1. BaCaTi₂O₆ [No. 25], +1.5% uniaxial strain along [010]: HSE03 theoretical energy gap 3.1 eV
2. copper thiogallate [No. 194]: PBE theoretical energy gap 0.6 eV [measured: CuGaS2 (chalcopyrite, I-42d): band gap 2.5 eV]
3. SbNiS3 [C2/m], at 3 GPa: r2SCAN+rVV10 theoretical energy gap 0.0 eV
4. zinc tin trioxide [No. 155], -2.4% biaxial strain in the (0001) plane: PBE theoretical energy gap 1.1 eV [measured: ZnSnO3 (phase not stated): band gap 3.5 eV (1e+20 carriers per cm³)]
5. W₃MoSe₈ [No. 187], +1% biaxial strain in the (0001) plane, other dimensions held: HSE06@PBE theoretical energy gap 1.2 eV
6. TiSiC2 [P63mc], -1.5% uniaxial strain along [0001]: GW (G0W0 from PBE) theoretical energy gap 1.7 eV
7. W2Mo2Se7Te [Cm], +1.5% biaxial strain in the (100) plane, other dimensions held: rVV10 theoretical energy gap 0.7 eV
8. HgCd2S2Se [P3m1], -2.4% biaxial strain in the (0001) plane, other dimensions held: HSE06 theoretical energy gap 1.2 eV
9. ScZr₂C₃ [No. 139], +4.5% biaxial strain in the (110) plane, other dimensions held: LDA theoretical energy gap 0.0 eV
10. NaBaGaF₆ [No. 149]: PBE theoretical energy gap 6.0 eV
11. WMo₃Te₈ [No. 187]: HSE06@PBE theoretical energy gap 1.1 eV
12. Ga₄AlP₄As [No. 44], +1.6% biaxial strain in the (001) plane: PBEsol theoretical energy gap 1.1 eV
13. CdZnSSe [No. 25], at 1.5 GPa: GW (G0W0 from PBE) theoretical energy gap 1.9 eV [measured: Cd0.5Zn0.5S0.5Se0.5 (wurtzite, P63mc): band gap 2.43 eV (film, 300 K, optical transmission)]
14. V₄P₂O [No. 187], at 10 GPa: r²SCAN theoretical energy gap 0.0 eV
15. NaLiS₂ [No. 194], +1.5% biaxial strain in the (0001) plane: revTPSS theoretical energy gap 1.2 eV
16. CdZnO₂ [No. 160], -1.5% biaxial strain in the (10-10) plane: PBE (remark: doubtful: the gap is so narrow that the bands may be crossed or inverted) theoretical energy gap 0.0 eV
17. ZrPtS₄ [No. 10], +4.5% shear strain between [010] and [001]: GW (G0W0 from LDA) theoretical energy gap 1.1 eV
18. natrite (disodium carbonate), +3% biaxial strain in the (001) plane: HSE06@PBE theoretical energy gap 5.9 eV
19. CuAlHfTiO₆ [No. 146]: r²SCAN theoretical energy gap 1.2 eV
20. KSnSb [No. 186]: HSE06 theoretical energy gap 0.7 eV [measured: optical gap 0.54 eV (from a Tauc plot for an indirect gap, at an unstated temperature, by diffuse reflectance)]
21. CsLiMn₃O₆ [No. 5]: r2SCAN+rVV10 theoretical energy gap 1.5 eV
22. TaNb₂VO₁₀ [No. 6], -0.5% uniaxial strain along [100]: PBEsol theoretical energy gap 1.6 eV
23. Ga6Al2NP7 [Pm], +1.6% biaxial strain in the (100) plane: HSE06@PBE theoretical energy gap 1.4 eV
24. SnSi₇ [No. 115], on the lattice of GeSi7: HSE06 (remark: doubtful: the step to a band edge, which was taken from another method's bands, may not hold here) theoretical energy gap 0.8 eV